Sr₂Na₅Sb₃ (space group I4/mmm) was studied in r2SCAN, where its formation energy equals -0.8 eV per atom.
Within r2SCAN, CuYOS (space group R3̄m) is found to have a volume of 15 Å³ per atom.
Within r2SCAN, rhombohedral calcium uranate (no spin) is found to have a volume of 13 Å³ per atom.
Within r2SCAN, IrCsGe (space group I4/mmm) is found to have a magnetic moment of 0.0 μB per atom.
Th₄Bi₂LiTe₃ (space group R3̄m) was studied in r2SCAN+rVV10, where its magnetic moment equals 0.0 μB per atom.
WS2, doped with 10^20.7 cm⁻³ Nb, grown at 1100 °C with anion share 1 and 10^−4 bar of hydrogen, annealed at 600 °C was studied in VASP (PBEsol with hybrid band edges) (remark: hydrogen from H2 or its compound with the anion, whichever gives it the lower chemical potential), where its log10 of the holes per cm³ equals 20.70, its acceptor level equals 0.186 eV and its supersaturation equals 0.197 eV.
Within r2SCAN, calcium neptunate (CaNpO₄) (space group C2/m) is found to have a volume of 13 Å³ per atom.
Within PBE, Ba₂CaB₂O₆ (space group C2/m) is found to have a volume of 15 Å³ per atom. Experimentally, it has a volume of 13.76 Å³/atom (diffraction).
4H-SiC, doped with 10^20.05 cm⁻³ Al, grown at 2100 °C with anion share 0.7 was studied in VASP (PBEsol), where its log10 of the holes per cm³ equals 19.48, its acceptor level equals 0.160 eV and its supersaturation equals -0.526 eV.
ThIn₂I₆ (space group P2₁/c) was studied in r2SCAN+rVV10, where its magnetic moment equals 0.0 μB per atom.
Within our DFT code (PBE), Cu-covered Pd(111) held at 85 °C under 10000 Pa is found to have a lowest exchange energy with the second layer of -0.36 eV, a barrier of O + H of 1.11 eV and a log10 of the cleaning time in seconds of 1.56.
HfO2: monoclinic HfO2 with 1 C and 2 F added, structure 7cd82e was studied in our DFT code (PBEsol), where its energy from the start equals -0.67 eV.
Within r2SCAN+rVV10, EuLi₂Te₂ (space group P3̄m1) is found to have a formation energy of -1.5 eV per atom.
mullite-type Al₅O₉B was studied in r2SCAN, where its density equals 2.94 g/cm³, its energy above competing phases equals -2 meV/atom and its cohesive energy equals 6.51 eV/atom. When it is measured, the density is 2.92 g/cm³ (ceramic, 99% dense).
Within the study of doping limits (r2SCAN+rVV10, against HSE06's band edges), Mg₃LaP₃ (space group Pnma) is found to have a p-type doping limit above the valence-band top of 0.06 eV and a n-type doping limit below the conduction-band bottom of -0.72 eV.
H on diamond (111) was studied in our DFT code (LDA), where its grafting energy equals 0.000 eV per site and its electron affinity equals -0.553 eV.
Within r2SCAN, Rh₃Te (space group I4/mmm) (no spin) is found to have a formation energy of -0.1 eV per atom.
tetragonal strontium molybdate was studied in r2SCAN, where its formation energy equals -2.8 eV per atom. Experiment gives it a formation enthalpy of -1561.1 kJ/mol (298 K).
scheelite hafnium germanate was studied in HSE06, where its calculated least direct gap equals 6.36 eV.
Within r2SCAN, CaLiH₃ (space group R3̄c) is found to have a density of 1.71 g/cm³ and a cohesive energy of 2.70 eV/atom.
Within B3LYP-D3(BJ) saddle energies with OrbMol vibrations in transition-state theory and a hole-coating simulation, trimethyl(methylamino)germane at 200 °C is found to have a log10 of the exposure that coats the hole, in Pa·s of 4.34 and a log10 of the slower surface's coated share of -9.04.
TiMgN₂ (space group R3̄m) was studied in r2SCAN, from the elastic constants, where its longitudinal sound speed of a polycrystal equals 10.22 km/s, its shear sound speed of a polycrystal equals 6.32 km/s and its Debye temperature from the elastic constants equals 966 K.
Within our DFT code (PBE), the Ir overlayer on Re/Ru(0001) (+1.5% applied strain, 150 °C, 100 Pa) is found to have a lowest exchange energy with the second layer of 0.88 eV, a barrier of O + H of 0.95 eV and a log10 of the cleaning time in seconds of 0.69.
indium(I) iodide (InI) (space group Fm3̄m) was studied in r2SCAN, where its magnetic moment equals 0.0 μB per atom.
vacancy-ordered double perovskite Cs2SnCl6 (space group Fm-3m) was studied in r2SCAN+rVV10, where its magnetic moment equals 0.0 μB per atom.
an Al₂TeSe₂(100) slab (space group Cc) was studied in HSE06, with the vacuum from r2SCAN+rVV10, where its ionisation energy by HSE06 equals 5.47 eV and its electron affinity by HSE06 at the most stable face equals 3.66 eV.
Within PBE, a CsCl-type nickel beryllide(210) slab (no spin) is found to have a work function of 4.7 eV.
Ga₃IrSc (space group Pm3̄m) was studied in r2SCAN, where its density equals 9.20 g/cm³, its energy above competing phases equals 20 meV/atom, its cohesive energy equals 4.62 eV/atom and its states at Fermi level equals 0.40 per eV per atom.
a ThN₂H₂(100) slab (space group P2₁/c) was studied in r2SCAN+rVV10, where its surface energy equals 0.5 J/m².
Rh₃ThB (space group Pm3̄m) was studied in r2SCAN+rVV10, where its magnetic moment equals 0.0 μB per atom.
Within Quantum ESPRESSO (PBE, equivalent core), the H₂N-Si(O)-O-Si-OH dimer structure (ε = +1%) is found to have a N 1s shift of 0.45 eV and a Si 2p shift of the left atom of 2.08 eV.
Sn₂Cs₂Se₃ (space group I2₁3) was studied in r2SCAN+rVV10, where its volume equals 44 Å³ per atom.